DFT results

According to r2SCAN, the rhombohedral CaGe3Se4 (10-14) surface in R3m has a surface energy γ of 0.40 J/m^2. At the r2SCAN level, grossite (monocalcium dialuminate) shows a K0 of 123 GPa. Experimentally, CaAl4O7 (C2/c) has a bulk modulus of 123 GPa (single crystal, high-pressure synchrotron single-crystal X-ray diffraction). At the Ziman's formula (on r2SCAN's electron-phonon coupling, with PBEsol's spin-orbit correction) level, tetragonal In2AuY in I4/mmm shows a r2SCAN phonon-limited temperature coefficient of resistivity α at 300 K with any correction for spin-orbit coupling of 0.343 % per K. At the r2SCAN level, tetragonal dizirconium silicide (Zr2Si) in I4/mcm shows a K0 of 132 GPa. At the r2SCAN level, rhombohedral Ti2ZnMgO6 in R3 shows a K0 of 186 GPa. At the HSE06+TS (on r2SCAN+D4's structures) level, monoclinic hafnium tritelluride (HfTe3) in P21/m (scheme: MBD-FI, parts: layers) shows a HSE06+TS exfoliation energy of 28.7 meV/Å^2. At the PBE0 level, BaBPO5 in P3221 shows a volume of 12.9 Å³ per atom. In experiments on it, the volume is 12.77 Å³/atom (diffraction). According to r2SCAN+rVV10, trigonal LaCs3Sb2O6 in P-3m1 has a volume of 22.9 Å³ per atom. At the r2SCAN level, the monoclinic Zr8O3N2 (001) surface in C2/m shows an electron work function of 3.76 eV. At the r2SCAN+rVV10 level, YO in R-3m shows a modulus of rigidity (G) of 52 GPa and a Young's modulus of 136 GPa. According to r2SCAN+DMFT at 600 K with a fixed double counting, cubic Ga2Fe6B in Fm-3m (double counting: fixed, bands: r2scan, kelvin: 600, wavelength: 5000) has a calculated paramagnetic-state gap in the dynamical mean-field theory calculation of optical properties of 0.0 eV, a DMFT-calculated reflectivity R at λ = 5000 nm of 85 %, a DMFT absorption coefficient at 5000 nm of 29.9 per μm, a DMFT optical spectral weight below 0.5 eV relative to band theory of 79 %, a flat-surface solar absorptivity calculated by DMFT of 42.4 % and a visible light transmittance of a 10 nm metal film (DMFT) of 25 %. According to r2SCAN, with independent particles, rhombohedral GdCaO2 in R-3m has a k (film, λ = 193 nm) of 0.57, a film refractive index at 193 nm of 2.12 and a thickness needed to block 193 nm light to OD 3 of 183 nm. According to a symmetry test for piezoelectricity, monoclinic GdTlK2I6 in P21/c has a maximum thickness-extensional electromechanical coupling k_t² of 0.0 %, a piezoelectric charge coefficient d33 along the direction of its maximum of 0.0 pC/N, a magnitude of the longitudinal piezoelectric coefficient d33 along c of 0.0 pC/N, a maximum longitudinal piezoelectric stress coefficient of 0.00 C/m², a highest e31,f of a substrate-clamped film of 0.00 C/m² and a maximum piezoelectric voltage constant g33 of 0.0 mV m/N. According to r2SCAN+rVV10, the rhombohedral AsTe3 (10-14) surface in R-3m has a surface energy γ of 0.30 J/m^2. According to r2SCAN, tetragonal Zn2CdMg2Te5 in I-4m2 has a K0 of 42 GPa. According to Boltzmann equation in r2SCAN+U, MnVO4 in Imma has a wave-like tunneling fraction of the lattice thermal conductivity at 300 K from the Boltzmann transport equation with r2SCAN+U of 3.82 % and an average phonon linewidth-to-frequency ratio at 300 K from the Boltzmann transport equation with r2SCAN+U of 1.81 %.